Calculated properties

At the LDA level, nitrogen-site arsenic (site 3 of 5) in Ga$_{5}$InN$_{5}$Sb (space group P3m1, No. 156) (on 1 of 15 sublattice sites) shows a density of states N(E) averaged over approximately E$_{F}$ ± 0.4 eV of 0.127 states/eV per atom.

According to PBEsol, MnNi6Ga (space group P4/mmm) has a density of states N(E) averaged over approximately E$_{F}$ ± 0.4 eV of 1.056 states/eV per atom, a spin polarization ratio near the Fermi energy of 3.65 % and a highest spin magnetic moment among all atomic sites of 3.007 μB.

At the OFR2 level, Br substituting for C in rock-salt NbC (space group Fm-3m) (1 in 16) shows a density of states N(E) averaged over approximately E$_{F}$ ± 0.4 eV of 0.328 states/eV per atom.

According to HSE06, Zr3Nb3Au2 (space group R32) has a density of states N(E) averaged over approximately E$_{F}$ ± 0.4 eV of 0.435 states/eV per atom.

At the r2SCAN+rVV10 level, a cobalt substitutional in V (space group Im$\bar{3}$m, No. 229) (on 1 of 32 sublattice sites) shows a density of states N(E) averaged over approximately E$_{F}$ ± 0.4 eV of 1.462 states/eV per atom.

At the BLYP level, Pd$_{2}$Pt$_{5}$Zn (space group I4/mmm, No. 139) shows a density of states N(E) averaged over approximately E$_{F}$ ± 0.4 eV of 0.974 states/eV per atom.

According to HSE06, a neutral Ni-on-Fe antisite in FePd2Ni5 (space group Pbam) (32-atom cell) (remark: doubtful: the cells may be in different spin or electronic states, so their differences needn't come from the stated change) has a density of states N(E) averaged over approximately E$_{F}$ ± 0.4 eV of 0.336 states/eV per atom, a spin polarization ratio near the Fermi energy of -43.20 % and a M$_{tot}$ per cell of 31.54 μB.

According to TASK, a neutral silicon-on-nickel antisite defect (site 3 of 3) in Ca$_{2}$InNi$_{4}$Si$_{3}$ (space group P$\bar{4}$m2, No. 115) (30-atom host supercell) has a density of states N(E) averaged over approximately E$_{F}$ ± 0.4 eV of 0.464 states/eV per atom.

At the r2SCAN level, Co$_{2}$Cr$_{2}$TaV$_{3}$ (space group I4mm, No. 107) (remark: doubtful: the average over energy may be far from the value at the Fermi level itself, and can even change the other way) shows a density of states N(E) averaged over approximately E$_{F}$ ± 0.4 eV of 0.725 states/eV per atom.

According to r2SCAN+SOC, a neutral Ti-on-Mo antisite in Ti3MoC4 (space group R-3m) (32-atom cell) has a density of states N(E) averaged over approximately E$_{F}$ ± 0.4 eV of 0.246 states/eV per atom.

According to rev-vdW-DF2, a neutral Sn vacancy in HgSnSe (space group Cmme) (24-atom cell) has a density of states N(E) averaged over approximately E$_{F}$ ± 0.4 eV of 0.306 states/eV per atom.

According to GAM, Cd substituting for Zn in YHfZn2 (space group P4/mmm) (1 in 16) has a density of states N(E) averaged over approximately E$_{F}$ ± 0.4 eV of 0.692 states/eV per atom.

According to r2SCAN, a neutral hafnium-on-niobium antisite defect in AuHfNb (space group P4/nmm, No. 129) (24-atom host supercell) has a density of states N(E) averaged over approximately E$_{F}$ ± 0.4 eV of 0.745 states/eV per atom.

According to PBEsol, Fe$_{3}$Ni$_{2}$Pd$_{3}$Pt (space group Cm, No. 8) has a density of states N(E) averaged over approximately E$_{F}$ ± 0.4 eV of 0.921 states/eV per atom, a spin polarization ratio near the Fermi energy of -49.11 %, a highest spin magnetic moment among all atomic sites of 3.019 μB and a Fe$_{3}$Pt$_{4}$Ni$_{2}$–Fe$_{3}$Pd$_{4}$Ni$_{2}$ mixing energy (C2/m endmembers as reference) of 1.349 meV/atom.

According to BLYP, a neutral nickel-on-chromium antisite defect in CrNi$_{3}$Te$_{4}$ (space group P$\bar{4}$3m, No. 215) (32-atom host supercell) has a density of states N(E) averaged over approximately E$_{F}$ ± 0.4 eV of 0.806 states/eV per atom, a spin polarization ratio near the Fermi energy of -0.48 %, a M$_{tot}$ per cell of 1.094 μB and a highest spin magnetic moment among all atomic sites of 0.707 μB.

At the PBEsol level, Au substituting for Pd in PdTe2 (space group P-3m1) (1 in 9) shows a density of states N(E) averaged over approximately E$_{F}$ ± 0.4 eV of 0.470 states/eV per atom.

According to PBEsol, NbReS$_{2}$Te$_{2}$ (space group Imm2, No. 44) has a density of states N(E) averaged over approximately E$_{F}$ ± 0.4 eV of 0.536 states/eV per atom, a modulus of rigidity (Hill average) of 21.19 GPa, a Hill Young's modulus E$_{H}$ of 57.03 GPa, a Poisson's ratio from the Hill-averaged bulk and shear moduli of 0.345, a speed of sound (longitudinal, polycrystalline) of 3.473 km/s and a v$_{t}$ (polycrystal) of 1.687 km/s.

At the HSE06 level, a neutral hydrogen interstitial defect in GaMnPd$_{14}$ (space group P4/mmm, No. 123) (32-atom host supercell) shows a density of states N(E) averaged over approximately E$_{F}$ ± 0.4 eV of 0.504 states/eV per atom, a spin polarization ratio near the Fermi energy of -40.54 %, a M$_{tot}$ per cell of 15.7 μB and a highest spin magnetic moment among all atomic sites of 4.435 μB.

According to r2SCAN+D3(BJ), InMg$_{8}$ (space group I4/mmm, No. 139) has a density of states N(E) averaged over approximately E$_{F}$ ± 0.4 eV of 0.364 states/eV per atom.

According to r2SCAN, Cu substituting for Pd in YPdZnGe2 (space group I-4m2) (1 in 5) has a density of states N(E) averaged over approximately E$_{F}$ ± 0.4 eV of 0.202 states/eV per atom.

At the HSE06 level, tellurium-site sulfur in TeZr (space group P$\bar{6}$m2, No. 187) (on 1 of 18 sublattice sites) shows a density of states N(E) averaged over approximately E$_{F}$ ± 0.4 eV of 0.154 states/eV per atom.

According to r2SCAN, gallium-site silicon in C$_{3}$GaTa$_{4}$ (space group P6$_{3}$/mmc, No. 194) (25% Si doping) has a density of states N(E) averaged over approximately E$_{F}$ ± 0.4 eV of 0.312 states/eV per atom.

According to HSE06, a neutral Rh vacancy (site 3 of 3) in V3Rh5 (space group Amm2) (32-atom cell) has a density of states N(E) averaged over approximately E$_{F}$ ± 0.4 eV of 0.711 states/eV per atom.

According to HSE06, phosphorus-site oxygen (next to 3 Hf and 3 Ti) in ordered Hf$_{1.5}$Ti$_{0.5}$BiP (space group P3m1, No. 156) (25% O doping) has a density of states N(E) averaged over approximately E$_{F}$ ± 0.4 eV of 0.365 states/eV per atom.

According to PBEsol, Cu$_{4}$Ni (space group I4/m, No. 87) has a density of states N(E) averaged over approximately E$_{F}$ ± 0.4 eV of 0.506 states/eV per atom, a modulus of rigidity (Hill average) of 67.36 GPa, a Hill Young's modulus E$_{H}$ of 179.8 GPa, an elastic constant C$_{11}$ of 253.4 GPa, an elastic constant C$_{12}$ of 133.5 GPa and an elastic constant C$_{13}$ of 157.0 GPa.

According to HSE06, Ni substituting for Au in Au2Zn3 (space group P-3m1) (1 in 18) has a density of states N(E) averaged over approximately E$_{F}$ ± 0.4 eV of 0.318 states/eV per atom.

At the TM level, Ga$_{2}$GeSr$_{2}$ (space group C2/m, No. 12) shows a density of states N(E) averaged over approximately E$_{F}$ ± 0.4 eV of 0.419 states/eV per atom.

According to PBEsol, NbNi3 (space group Fmmm) has a density of states N(E) averaged over approximately E$_{F}$ ± 0.4 eV of 0.516 states/eV per atom.

At the OFR2 level, L21 AlCo$_{2}$Ta shows a density of states N(E) averaged over approximately E$_{F}$ ± 0.4 eV of 0.260 states/eV per atom, a spin polarization ratio near the Fermi energy of 79.91 % and a highest spin magnetic moment among all atomic sites of 1.056 μB. In experiments on it, the ordered moment is 0.75 μB (for Co).

At the PBEsol level, Al$_{10}$GdLuNi$_{4}$ (space group C2/m, No. 12) shows a density of states N(E) averaged over approximately E$_{F}$ ± 0.4 eV of 0.380 states/eV per atom, a spin polarization ratio near the Fermi energy of -11.52 %, a highest spin magnetic moment among all atomic sites of 6.790 μB and a LuNi$_{2}$Al$_{5}$–GdNi$_{2}$Al$_{5}$ mixing energy (Immm endmembers as reference) of 0.127 meV/atom.

According to r2SCAN, a neutral tellurium-on-scandium antisite defect (13-fold site) in CoSc$_{6}$Te$_{2}$ (space group P$\bar{6}$2m, No. 189) (27-atom host supercell) has a density of states N(E) averaged over approximately E$_{F}$ ± 0.4 eV of 0.895 states/eV per atom.

At the r2SCAN level, a neutral hydrogen interstitial defect in Ba$_{2}$Ga$_{4}$Pd$_{3}$Sn (space group C222, No. 21) (30-atom host supercell) shows a density of states N(E) averaged over approximately E$_{F}$ ± 0.4 eV of 0.464 states/eV per atom.